Simulation summary

Ga6Al2Se5S3 in P3m1, at 1 GPa by HSE06+D3 → calculated minimum vertical band gap 2.392 eV
Al2TaNbO8 in Cm by PBEsol → calculated minimum vertical band gap 3.895 eV
high-pressure uranic oxide, sheared by +5.4% between the [100] and [010] axes by r2SCAN → calculated minimum vertical band gap 2.298 eV; vs experimental value: unstrained UO3 (P21): band gap = 2.17 eV (experimental value quoted from Idriss)
lithium bismuthate in R3c, constrained to the LiNbO₃ lattice by PBEsol → calculated minimum vertical band gap 1.188 eV; vs experimental value: unstrained LiBiO3 (Pccn): optical gap = 1.8 eV (diffuse reflectance)
W₃Se₂Te₄ in P6̄m2 by LDA → calculated minimum vertical band gap 0.345 eV
C₅H₁₀N₂O₂ in C2/c by HSE06+D3 → calculated minimum vertical band gap 6.894 eV
AgSc3As2Te2 in P-4m2 by PBEsol → calculated minimum vertical band gap 0.773 eV
Bi₂GeO₅ in Cmc2₁, under biaxial strain of +3% in the (001) plane by r2SCAN → calculated minimum vertical band gap 3.058 eV; vs experimental value: Bi2GeO5 (orthorhombic, Cmc21): optical gap = 3.35 eV (powder, nanostructure, from absorption edge near 370 nm, nanosheet microflowers, UV-vis diffuse reflectance)
LiAg₃Cd₂Ge₂S₄Se₄ in C2 by HSE06 → calculated minimum vertical band gap 1.379 eV
C₁₀HgMn₂O₁₀ in P1̄, under biaxial strain of +3% in the (010) plane by SCAN+rVV10 → calculated minimum vertical band gap 3.090 eV
CdHgZn₂S₄ in I4̄2m by HSE06 → calculated minimum vertical band gap 2.035 eV
strontium indium oxide in R3̄m by HSE06 → calculated minimum vertical band gap 2.302 eV; vs experimental value: SrIn2O4 (Pnma): optical gap = 3.8 eV (from a Tauc plot, at an unstated temperature, by diffuse reflectance, on a powder)
C₄H₆N₂S₂Sn in Pmmn by r2SCAN+D3(BJ) → calculated minimum vertical band gap 4.205 eV
InY₂Al₄N₇ in R3m by PBEsol → calculated minimum vertical band gap 1.385 eV
BaYLiTe₃ in P2₁/m by r2SCAN0 → calculated minimum vertical band gap 2.470 eV
Y₃ScAl₄O₁₂ in Pm by r2SCAN → calculated minimum vertical band gap 5.336 eV
In3Ga5Sb5As3 in Pmm2 by HSE06 → calculated minimum vertical band gap 0.336 eV
CdPbO2 in Pmm2, at 8 GPa by HSE06+D3 → calculated minimum vertical band gap 2.227 eV
SnPt₄S₃Se₇ in P3m1, under biaxial strain of -0.75% in the (0001) plane by HSE06+D3 → calculated minimum vertical band gap 1.241 eV, strain energy E_s 1.410 meV/atom, average in-plane stress (tensile positive) -1.418 GPa
cadmium aluminum oxide in P2₁/m, under biaxial strain of +1% in the (001) plane by r2SCAN → calculated minimum vertical band gap 3.225 eV
HgMg₄S₅ in I4̄, +3% uniaxial deformation along [110] by HSE06 → calculated minimum vertical band gap 3.371 eV, orientationally averaged effective hole mass (harmonic average) 0.705 m_0, strain energy E_s 2.941 meV/atom, uniaxial stress σ (positive in tension) 1.403 GPa
CsMg₄Bi₃ in P4/mmm by r2SCAN → calculated minimum vertical band gap 1.244 eV
Ag₆SeO₆ in R3̄, +2% (112̄0) biaxial strain, out-of-plane dimension fixed by r2SCAN (remark: doubtful: the gap is so narrow that the bands may be crossed or inverted) → calculated minimum vertical band gap 0.536 eV
C4H11NO2Te in Pmn21, at 1.5 GPa by M11 → calculated minimum vertical band gap 8.889 eV